DFT results

[GGA-PBEsol] MnNiF₄ (Cmmm), Ga-on-Ni substitution, 1 in every 4 substituted: a-axis lattice constant = 6.734 Å, lattice constant b = 6.666 Å, cell parameter along the c axis = 3.219 Å, mean distance between the dopant and its 6 nearest neighbours = 1.913 Å, relative variation of the volume per atom = 2.335 %
[GGA-PBE] ordered Ba₀.₅Sr₀.₅F₂ (R3̄m), K-on-Ba substitution, 1 in every 4 substituted: a-axis lattice constant = 4.288 Å, cell parameter along the c axis = 21.15 Å, mean distance between the dopant and its 8 nearest neighbours = 2.778 Å, relative variation of the volume per atom = 0.211 %
[GGA-PBE] HgMg₃S₃Se (P3m1): a-axis lattice constant = 4.138 Å, cell parameter along the c axis = 13.46 Å, density = 3.732 g/cm³, average nearest-neighbour interatomic distance = 2.501 Å, smallest interatomic separation = 2.470 Å
[r²SCAN] NaSn₅ (P4̄2₁m), Cd-on-Na substitution, 1 in every 4 substituted (remark: doubtful: the k-mesh, or the interpolation on it, may be too coarse): a-axis lattice constant = 6.339 Å, cell parameter along the c axis = 9.004 Å
[GGA-PBEsol] PtAuZn₂Ge₂ (R3m): a-axis lattice constant = 4.208 Å, cell parameter along the c axis = 21.02 Å
[r²SCAN] RbLaS2 (R-3m), Y substituting for La, 1 in 7: a-axis lattice constant = 4.282 Å, cell parameter along the c axis = 22.98 Å, mean distance between the dopant and its 6 nearest neighbours = 2.805 Å, relative variation of the volume per atom = -1.593 %
[PBE+D3(BJ)] TiS₂ (P3̄m1): a-axis lattice constant = 3.357 Å, cell parameter along the c axis = 5.511 Å, density = 3.458 g/cm³, average nearest-neighbour interatomic distance = 2.408 Å, average layer-to-layer distance = 5.511 Å [expt.: a = 3.408, c = 5.699 Å (hexagonal layered, powder), density = 3.28 g/cm³]
[GGA-PBEsol] ordered AlAs₀.₅Sb₀.₅ (P4̄m2), Sn-on-Sb substitution, 1 in every 8 substituted: a-axis lattice constant = 4.182 Å, cell parameter along the c axis = 5.954 Å, mean distance between the dopant and its 4 nearest neighbours = 2.614 Å, relative variation of the volume per atom = 0.096 %
[GGA-PBE] SiO₂ (I4̄): a-axis lattice constant = 8.843 Å, cell parameter along the c axis = 5.086 Å, density = 2.007 g/cm³, average nearest-neighbour interatomic distance = 1.624 Å, smallest interatomic separation = 1.622 Å [expt.: SiO2 (amorphous, fused quartz fiber): density = 2.2 g/cm³]
[r²SCAN] beta-MgPd₃ (Pm3̄m): a-axis lattice constant = 3.932 Å
[r²SCAN] tetragonal CsAuBr₃ perovskite (I4/mmm), Te-on-Br substitution (5-fold site), 1 in every 18 substituted: a-axis lattice constant = 7.840 Å, cell parameter along the c axis = 11.56 Å, mean separation between the doped site and its nearest neighbour (NN) = 2.525 Å, relative variation of the volume per atom = 1.638 %
[GGA-PBEsol] Si₃CGe₂ (P3m1), P-on-Ge substitution (site 1 of 2), 1 in every 8 substituted: a-axis lattice constant = 3.614 Å, cell parameter along the c axis = 9.005 Å, mean distance between the dopant and its 4 nearest neighbours = 2.287 Å, relative variation of the volume per atom = -1.718 %